Computed values

DFT (PBEsol) gives silicon(IV) oxide [C222₁, no. 20] (+4.5% uniaxial strain along [001]) a calculated energy band gap of 5.51 eV. As measured, unstrained SiO2 (quartz, P3121) has a band gap of 9.0 eV (approximate). DFT (PBEsol) gives MoCo2B2 [I4/mmm] a c33 of 559.4 GPa, a c44 of 186.8 GPa, a ħω_p (directional average) of 5.190 eV, a basal-plane Drude plasma energy ħω_p of 4.297 eV, an unscreened plasma frequency along c of 6.624 eV and a bulk resistivity × MFP, directional mean of 7.323 10⁻¹⁶ Ω m². DFT (PBEsol) gives CoCuIn₃ [P3m1, no. 156] (remark: without LO-TO splitting) a maximum zone-center phonon frequency (no LO-TO splitting) of 211 cm-1. DFT (PBEsol) gives diindium selenide [Cmcm, no. 63] (on the lattice of In2Te) (remark: without LO-TO splitting) a maximum zone-center phonon frequency (no LO-TO splitting) of 99 cm-1. DFT (r2SCAN) predicts that PbTiO3 [Imma] has an E_f of -2.45 eV/atom. When PbTiO3 (P4mm) is measured, the formation enthalpy is -1194 kJ/mol (298 K, Kubaschewski's thermochemical tables). r2SCAN+D3(BJ)-ATM gives KLaO₂ [P6₃/mmc, no. 194] an E_f of -2.90 eV/atom. DFT (r2SCAN) predicts that BiGaO3 [Cm] (at 9 GPa) has a longest O bond length in the first coordination shell of 1.931 angstrom and a ΔV/V_0 of -8.285 %. AM05 predicts that LiSr₂AgO₄ [P4/mmm, no. 123] (-3% uniaxial strain along [001]) has a calculated E_g^dir of 0.594 eV. DFT (LDA) gives Fe2Co [P-3m1] a magnetic moment per atom of 2.18 μB/atom. DFT (r2SCAN) predicts that In3GaAl2N6 [P3m1] (remark: without LO-TO splitting) has a maximum zone-center phonon frequency (no LO-TO splitting) of 805 cm-1. B3LYP predicts that NaLa₂CsTe₄ [P2/m, no. 10] has an average volume per atom of 42.5 Å³/atom. DFT (r2SCAN) gives MgZn₂O₃ [Imm2, no. 44] an average volume per atom of 11.8 Å³/atom.